First-principles data

formula & symmetry & system & functional & remark & result & experiment \\
\hline
SnGe4 & I41/a & - & DFT (r2SCAN) & - & E$_{form}$ 0.0 eV per atom & - \\
CoScCrO$_4$ & No. 74 & (1 0 1) surface plane & DFT (r2SCAN) & - & surface energy per unit area 1.8 J/m2 & - \\
La2Ni2Se & R-3m & (01-15) surface & DFT (r2SCAN) & on (01−15), next to La and Ni, at a higher saddle than the lowest, with the bond at 1.27 Å & E$_{TS}$(N$_2$ dissociation, r²SCAN) 0.05 eV & - \\
PtAlSi & F-43m & (110) surface & DFT (r2SCAN) & - & vacuum work function 4.8 eV & - \\
Mg$_2$RhCuSb$_2$ & No. 115 & neutral magnesium vacancy (VMg) & DFT (r2SCAN) & - & vacancy-induced change in total magnetic moment 0.00 Bohr magnetons & - \\
Ni$_2$Pd$_3$Te$_5$Se$_5$ & No. 8 & - & r2SCAN+rVV10 & - & exfoliation energy 39.8 meV/Å^2; non-dispersion part of the exfoliation energy 18.8 meV/Å^2 & - \\
Tl2Sr(SeO4)2 & R-3m & - & r2SCAN+rVV10 & - & incompressibility 46 GPa & - \\
HgCd$_4$ZnTe$_2$Se$_4$ & No. 5 & - & r2SCAN+rVV10 & - & computed smallest direct gap 0.77 eV & - \\
Hf$_3$NiPt$_2$ & No. 15 & (1 1 $\bar{2}$) surface plane, no spin & DFT (r2SCAN) & - & surface energy per unit area 1.8 J/m2 & - \\
ZnInGaP$_4$H$_4$ & No. 7 & - & HSE06 with spin-orbit coupling where it matters, averaged at 300 K, over all directions & - & avg. m$_h$* at the HSE06 level 0.76 m_e & - \\
Na$_2$Sr$_3$LaCuZn$_4$Si$_5$ & No. 160 & - & r2SCAN+rVV10 & - & E$_{form}$ -0.4 eV per atom & - \\
ZrSnO$_3$ & No. 148 & - & DFT (r2SCAN) & - & incompressibility 30 GPa & - \\
Li2Fe3Ir8Al3 & Pm-3m & - & DFT (r2SCAN) & - & incompressibility 233 GPa & - \\
Ti$_2$CSb & No. 166 & - & DFT (r2SCAN) & - & magnetic moment per atom 0.0 μB per atom & - \\
BaPtBi & No. 216 & - & r2SCAN+rVV10 & - & volume per atom 31 Å3/atom & - \\
Ba$_2$WO$_2$N$_2$ & No. 14 & - & DFT (r2SCAN) & - & magnetic moment per atom 0.0 μB per atom & - \\
gallium orthoarsenate & No. 74 & - & hybrid DFT (HSE06) & - & computed smallest direct gap 4.84 eV; computed band-gap energy (incl. SOC) 4.69 eV; theoretical density 4.54 g/cm3; decomposition energy (negative if stable) 52 meV atom⁻¹ & GaAsO4 (hexagonal, P3121): density = 4.2 g/cm³ \\
ZrPt$_5$Al & No. 65 & - & DFT (r2SCAN) & - & volume per atom 16 Å3/atom & - \\
Zn$_{17}$Hf$_{18}$N$_{36}$ & No. 156 & - & DFT (r2SCAN) & - & volume per atom 12 Å3/atom & - \\
Ti$_9$H$_2$ & No. 160 & (0001) surface plane & DFT (r2SCAN) & - & surface energy per unit area 0.8 J/m2 & - \\
(N$_2$)(N$_2$O$_4$) & No. 14 & - & r2SCAN+rVV10 & - & theoretical density 1.72 g/cm3; decomposition energy (negative if stable) 15 meV atom⁻¹; E$_{coh}$ 3.99 eV per atom & (N2)(N2O4) (solid, P21/c): density = 1.58 g/cm³ (corrected to 0 K) \\
HgAs$_2$ & No. 164 & - & r2SCAN+rVV10 & - & volume per atom 27 Å3/atom & - \\
CdIn$_4$As$_4$Se & No. 160 & - & hybrid DFT (HSE06) & - & computed smallest direct gap 0.44 eV & - \\
AgI & Fm-3m & - & r2SCAN+rVV10 & - & volume per atom 28 Å3/atom & AgI (P6mm): volume = 34.45 Å³/atom (diffraction) \\